Calculated properties

With DFT-r2SCAN, we obtain for ZrMn$_{6}$GaSn$_{5}$ (space group P$\bar{6}$m2, #187) (lattice fixed to that of ZrMn$_{6}$GaPb$_{5}$) an average nearest-neighbor distance of 2.884 Å and a mean first-shell distance ⟨R⟩ for the Sn site of 2.992 Å.

Calculations on FeCoB$_{2}$ (space group P2$_{1}$/m, #11) (ordered P21/m structure with 40% unlike-atom pairs) with DFT-r2SCAN (remark: doubtful: it includes the strain energy of another functional's geometry) yield an energy per atom referenced to the Amm2 atomic arrangement of 13.96 meV/atom.

With DFT (LDA), we obtain for LuPb (space group I4$_{1}$/amd, #141) (lattice fixed to that of UPb) an electronic density of states near the Fermi level (within about 0.2 eV) of 0.399 states/eV per atom and a mean magnitude of the group velocity on the Fermi surface of 4.682 10⁵ m/s.

Calculations on Ti$_{2}$NbMn$_{3}$ (space group P4/mmm, #123) (uniaxially strained by -2.25% along [001], zero transverse strain) with DFT-r2SCAN yield a strain energy of 8.505 meV/atom and a uniaxial stress σ (positive in tension) of -8.960 GPa.

Calculations on Ag$_{2}$CrS$_{2}$F (space group P$\bar{3}$m1, #164) (uudd state) with M06-SX yield a net magnetization of 0.00 μ_B/atom.

Calculations on Ni$_{2}$Te (space group P6$_{3}$/mmc, #194) with SevenNet-l3i5 (machine-learned potential) yield an elastic stiffness c11 of 162.5 GPa, an elastic stiffness c12 of 196.6 GPa, an elastic stiffness c13 of 95.09 GPa, an elastic stiffness c33 of 140.2 GPa and an elastic stiffness c44 of 37.13 GPa.

With BEEF-vdW, we obtain for KHBr2 (space group R-3m) a calculated lowest direct band-gap energy E$_{dir}$ of 4.406 eV.

With OFR2, we obtain for MnFe$_{2}$Ni (space group P4/mmm, #123) (-0.8% equibiaxial strain in (001)) (remark: doubtful) an electronic density of states near the Fermi level (within about 0.2 eV) of 0.931 states/eV per atom, a mean magnitude of the group velocity on the Fermi surface of 3.375 10⁵ m/s, an electron spin polarization in an energy window around E$_{F}$ of 15.89 % and a maximum local spin moment of 2.043 μB.

With DFT-r2SCAN, we obtain for ordered Cd$_{0.375}$Zn$_{0.625}$S$_{0.75}$Te$_{0.25}$ (space group P3m1, #156) (-1.6% equibiaxial strain in (0001)) a strain energy of 4.395 meV/atom and a ⟨σ$_{∥}$⟩ (tension positive) of -1.878 GPa.

With r2SCAN-L, we obtain for BaMn$_{2}$Al$_{2}$ (space group I4/mmm, #139) (lattice fixed to that of BaMn$_{2}$Sn$_{2}$) an electronic density of states near the Fermi level (within about 0.2 eV) of 1.265 states/eV per atom and a maximum local spin moment of 3.830 μB.

Calculations on Ag$_{2}$O (space group P4$_{2}$/mnm, #136) with MACE-MPA-0 (machine-learned potential) yield a V/N of 16.7 Å³ per atom. Experimentally, Ag2O (Pn-3m) has a volume of 17.98 Å³/atom (diffraction).

With DFT-PBEsol, we obtain for Ru5InAl4 (space group P4/mmm) a formation enthalpy of -0.47 eV atom⁻¹.

Calculations on MnPd (space group P4/mmm) with OFR2 (remark: not the ground state) yield a net magnetization of 2.23 μ_B/atom.

With DFT-PBEsol, we obtain for ordered AlAs$_{0.5}$Sb$_{0.5}$ (space group R3m, #160) an electron effective mass of 0.10 m0.

With WC, we obtain for MnAl$_{2}$Ga (space group P6$_{3}$/mmc, #194) (up-down-up-down spin configuration) (remark: doubtful: it includes the strain energy of another functional's geometry) an energy difference ΔE with respect to the FM-initialised solution of 3.707 meV per Mn atom.

With vdW-DF2, we obtain for NbCu$_{8}$ (space group I4/mmm, #139) (lattice fixed to that of NbRh$_{8}$) a calculated E$_{g}$ of 0.00 eV.

Calculations on Ti$_{3}$MoRu$_{3}$Co (space group P4mm, #99) (+2% equibiaxial strain in (100)) with DFT (LDA) yield an electronic density of states near the Fermi level (within about 0.2 eV) of 0.722 states/eV per atom, an electron spin polarization in an energy window around E$_{F}$ of -14.38 % and a maximum local spin moment of 0.919 μB.

With DFT-HSE06, we obtain for K$_{2}$SiS$_{3}$ (space group C2/m, #12) a formation enthalpy of -1.22 eV atom⁻¹.

Calculations on CrPt$_{12}$Zn$_{3}$ (space group P4/mmm, #123) ((001) biaxial strain, ε$_{∥}$ = -1.5%, ε$_{⊥}$ = 0) with LDA (VWN) yield a net magnetization of 0.12 μ_B/atom.

With DFT-r2SCAN, we obtain for VReFe$_{4}$ (space group F$\bar{4}$3m, #216) a formation enthalpy of 0.10 eV atom⁻¹.

Calculations on ordered Ge$_{1.5}$Si$_{1.5}$N$_{4}$ (space group R3, #146) (uniaxial strain ε = -3% along [0001]) with DFT-PBEsol yield a calculated lowest direct band-gap energy E$_{dir}$ of 2.966 eV.

With DFT-PBEsol, we obtain for güggenite (MgCu$_{2}$O$_{3}$) (+6.75% shear, axes [001] and [010]) an electronic density of states near the Fermi level (within about 0.4 eV) of 0.362 states/eV per atom, a strain energy of 4.818 meV/atom and a shearing stress (τ) of 2.318 GPa.

Calculations on ZnSiP2 (space group Pna21) (+1.5% uniaxial strain along [100]) with DFT-HSE06 yield a lattice constant a of 6.564 Å, a b-axis length of 7.562 Å, a c-axis lattice parameter of 6.196 Å, a volumetric mass density of 3.357 g/cc, an average nearest-neighbor distance of 2.276 Å and a minimum first-shell distance around Si of 2.237 Å. As measured, unstrained ZnSiP2 (I-42d) has a density of 3.39 g/cm³ (X-ray).

Calculations on AsCl2F (space group Cm, no. 8) with HSE06+D3(BJ) yield a calculated E$_{g}$ of 4.71 eV.

With AM05, we obtain for Ti$_{4}$PdCu (space group P4/mmm, #123) (remark: doubtful: it includes the strain energy of another functional's geometry) a formation enthalpy of -0.28 eV atom⁻¹.

Calculations on ordered SrCd$_{0.5}$Zn$_{0.5}$OTe (space group P3m1, #156) with HSEsol yield a θ$_{D}$ from the mean sound velocity of 245.2 K.

With vdW-DF2, we obtain for LaCuAg$_{3}$Si$_{2}$ (space group Amm2, #38) a calculated E$_{g}$ of 0.00 eV.

Calculations on Ca$_{2}$PdAu$_{3}$In$_{2}$ (space group P3m1, #156) with DFT (LDA) yield an electronic density of states near the Fermi level (within about 0.2 eV) of 0.462 states/eV per atom.

With MACE-MPA-0 (machine-learned potential), we obtain for r-TiAl$_{2}$ a V/N of 15.8 Å³ per atom. In experiments on TiAl2 (Cmmm), the volume is 16.09 Å³/atom (diffraction).

With DFT-HSE06, we obtain for Mn4FeCoAl6 (space group Amm2) a calculated E$_{g}$ of 0.00 eV.

Calculations on ordered Hf$_{0.2}$Zr$_{0.8}$N (space group I4/mmm, #139) (-1.2% equibiaxial strain in (001)) with LAK yield a calculated E$_{g}$ of 0.00 eV.

Calculations on Mg4LaIn3 (space group P4/mmm) with PET-OMat-S (machine-learned potential) yield a V/N of 26.7 Å³ per atom.